Task: estimate the PBE result for KNaSe [F-43m] (in the unit cell of RbNaSe).
Answer: computed lowest direct band-gap energy E_dir 1.828 eV

Task: estimate the r2SCAN result for Mo [Fm-3m].
Answer: mean density of states in a window of roughly ±0.2 eV centred on EF 1.158 states/eV per atom and average Fermi velocity 5.611 10⁵ m/s

Task: estimate the optB88-vdW result for zincblende AlAs [F-43m].
Answer: volume per atom 23.9 Å3/atom
Experimentally, AlAs (F-43m) has a volume of 22.67 Å³/atom (diffraction).

Task: estimate the PBEsol result for Cd3Hg3S4Se2 [Cm].
Answer: shortest Se–neighbor distance in the first coordination shell 2.618 Å and largest Se–ligand distance in the first coordination shell 2.653 Å

Task: estimate the PBE result for GaSc2N3 [Immm].
Answer: crystallographic density Dx 5.061 g/cc, mean NN distance 2.193 Å, lattice parameter a 3.143 Å, unit cell dimension b 4.515 Å, lattice constant c 9.324 Å and ⟨dNN⟩ (Ga site, 6-fold coordination) 2.207 Å

Task: estimate the PBE+D3(BJ) result for ZnSnO2 [Pm].
Answer: crystallographic density Dx 5.433 g/cc, mean NN distance 2.041 Å, lattice parameter a 6.185 Å, unit cell dimension b 4.119 Å, lattice constant c 7.818 Å and conventional-cell β 95.80 °

Q: What does r2SCAN+rVV10 give for Ni2OSBr2 [Pmm2]?
A: The computed bandgap is 0.00 eV.

Task: estimate the PBEsol result for ordered Hf0.8Ti0.2C [Immm] (biaxial ε∥ = -1.6%, (100) plane).
Answer: mean density of states in a window of roughly ±0.2 eV centred on EF 0.139 states/eV per atom, E(ε) − E(0) 11.71 meV per atom and direction-averaged in-plane stress σip (positive for tension) -9.725 GPa

Task: estimate the PBEsol result for rutile-type CrO2 (under uniaxial strain of +1% in the [001] direction).
Answer: net spin moment 0.67 Bohr magnetons per atom
Experiment gives unstrained CrO2 (rutile, P42/mnm) a saturation moment per atom of 0.67 μB (0 K).

Task: estimate the r2SCAN result for MgMn3Se4 [P-4m2].
Answer: computed bandgap 2.13 eV

Task: estimate the PBE0 result for TiF2Cl2 [Cmmm].
Answer: computed bandgap 3.31 eV

Task: estimate the RPBE result for VGe3 [Pm-3n].
Answer: net spin moment 0.41 Bohr magnetons per atom

Q: What does PBEsol give for TiSiC2 [R3m] (remark: doubtful)?
A: The me* is 0.82 m0.

Q: What does PBEsol give for HfZr3N4 [R-3m] (-2.25% uniaxial strain along [0001], other dimensions held) (remark: doubtful)?
A: The E(ε) − E(0) is 8.861 meV per atom.

Q: What does PBE give for CoCuAl2 [P4/mmm] (under uniaxial strain of -1.5% in the [001] direction)?
A: The lattice parameter a is 2.902 Å, the lattice constant c is 5.918 Å, the crystallographic density Dx is 5.880 g/cc, the mean NN distance is 2.503 Å, the shortest Al–neighbor distance in the first coordination shell is 2.476 Å and the largest Al–ligand distance in the first coordination shell is 3.146 Å.

Q: What does PBE give for inverse spinel MgGa2O4 [Imma] (-2.4% [010] uniaxial strain, lateral dimensions fixed) (remark: doubtful)?
A: The reciprocal of the direction-averaged inverse hole effective mass is 0.890 m0.

Task: estimate the PBEsol result for ordered Mg0.5Hg0.5Se0.5Te0.5 [R3m].
Answer: lowest Γ-point phonon frequency excluding acoustic modes (imaginary reported as negative) 29.77 cm-1

Q: What does rev-vdW-DF2 give for a 2D sheet of Mo3Se4Te2 (remark: doubtful)?
A: The workfunction is 4.76 eV.

Q: What does PBE give for NiSn2Sb2 [P-3m1] (pressurized to 2 GPa)?
A: The mean density of states in a window of roughly ±0.2 eV centred on EF is 0.627 states/eV per atom.

Q: What does MACE-MPA-0 (machine-learned potential) give for ScPb2SbO6 [Fm-3m]?
A: The formation energy is -2.01 eV per atom.

Q: What does SevenNet-l3i5 (machine-learned potential) give for LiAlZr2O6 [Pmm2] (remark: without LO-TO splitting)?
A: The ω_max(Γ) is 784 cm-1.

Q: What does PBEsol give for ScCuOTe [Pmm2] (biaxial ε∥ = +3%, (001) plane)?
A: The E(ε) − E(0) is 18.92 meV per atom and the direction-averaged in-plane stress σip (positive for tension) is 5.600 GPa.

Task: estimate the LDA result for a 2D sheet of TiVP2S6 (strained -0.8% along both in-plane axes).
Answer: workfunction 4.46 eV

Task: estimate the GFN1-xTB (tight binding) result for AlB5As6 [Amm2] (pressurized to 1 GPa).
Answer: volume per atom 16.9 Å3/atom